Simulation summary

compound & space group & system & method & remark & result & lab value \\
\hline
TiGeO₄ & P4̄2₁m & - & PW91 & - & computed band gap 1.52 eV & - \\
MgCdTe₂ & P4̄m2 & - & optB88-vdW & - & cell volume per atom 34.9 A^3/atom & - \\
Rb₄Au₇Sn₂ & R3̄m & (112̄0) in-plane biaxial strain of +2.25%, no out-of-plane cell relaxation & WC & - & computed band gap 0.00 eV & - \\
KFeTe₂ & C2/c & - & HSE & - & computed lowest direct band-gap energy E_dir 1.374 eV; largest on-site spin moment 3.543 μ_B & - \\
HgZnSn₂O₆ & R3 & +1.2% isotropic strain within the (0001) plane & GGA-PBEsol & - & conduction-band effective mass 0.11 m0 & - \\
Cd3ZnS2Se2 & Pm & +1.2% biaxial strain in the (001) plane & Stillinger-Weber (force field) & - & cell volume per atom 25.4 A^3/atom & - \\
Sn2GeSi5 & Cm & +2% uniaxial strain along [100] & GGA-PBE & - & cell volume per atom 24.7 A^3/atom & - \\
SiGe5P8 & Pm & - & SevenNet-0 (machine-learned potential) & without LO-TO splitting & maximum zone-center phonon frequency (no LO-TO splitting) 458 cm⁻¹ & - \\
YSc₃InN₅ & Imm2 & at p = 5 GPa & GGA-PBE & - & cell volume per atom 12.2 A^3/atom & - \\
PdNi₃Ge₄ & Pm & at p = 3 GPa & GGA-PBE & - & DOS near EF (about ±0.2 eV) 0.332 states/eV per atom & - \\
Ir₂PtCuAl₈ & C222 & - & GGA-PBEsol & - & a 5.234 Å; length of lattice vector b 8.439 Å; c 8.429 Å; D_calc 7.662 g cm⁻³; avg. NN distance rNN 2.577 Å & - \\
Hg2PCl & R3m & - & GGA-PBE & - & cell volume per atom 30.1 A^3/atom & - \\
Sc₂Co₂N₃Cl₃ & P6̄m2 & - & r²SCAN & not the ground state & magnetization M 0.48 μB/atom & - \\
Fe₃Co₃Pb₂C₂ & Pmmm & - & SevenNet-0 (machine-learned potential) & without LO-TO splitting & maximum zone-center phonon frequency (no LO-TO splitting) 469 cm⁻¹ & - \\
zirconium chloride & P2/c & - & HSE03 & - & computed lowest direct band-gap energy E_dir 4.613 eV & - \\
InGa₂AlO₆ & Cm & - & GGA-PBEsol & - & computed band gap 1.92 eV & - \\
BaSrZrTiO₆ & Pmm2 & ε_[001] = +1.5%, uniaxial & GGA-PBE & - & computed lowest direct band-gap energy E_dir 2.486 eV & - \\
LaV2F11 & I4/mcm & - & PBE+U & - & magnetization M 0.14 μB/atom & - \\
In₂GaAlP₄ & Cm & - & r²SCAN+D3(BJ) & - & conduction-band effective mass 0.15 m0 & - \\
SrCu3Ru4O12 & Im-3 & - & GGA-PBE & - & DOS near EF (about ±0.4 eV) 0.723 states/eV per atom; spin polarisation in the vicinity of the Fermi level 0.55 %; largest on-site spin moment 0.545 μ_B & - \\
MoTaW2 & P4/mmm & on the lattice of TiTaW2 & GGA-PBEsol & - & DOS near EF (about ±0.2 eV) 0.379 states/eV per atom; average vF 7.850 10⁵ m/s; polarization-averaged intraband plasma energy 6.949 eV; unscreened plasma energy in the basal plane 6.903 eV; ωp ∥ c 7.038 eV; ρ0λ averaged over transport directions 9.933 10⁻¹⁶ Ω m² & - \\
FeTaO₂Se₂ & P2/m & ε_[001] = +1.5%, uniaxial & GGA-PBEsol & - & first-shell Fe bond distance (max.) 2.146 Å; mean transverse strain ε_trans -0.484 % & - \\
thiospinel CuTi₂S₄ & - & +2% isotropic strain within the (001) plane & GFN1-xTB (tight binding) & - & cell volume per atom 18.2 A^3/atom & unstrained CuTi2S4 (Fd-3m): volume = 17.89 Å³/atom (293 K, diffraction) \\
LiAsBr4 & C2/m & - & PBE+D3(BJ) & - & E_form -1.01 eV per atom & - \\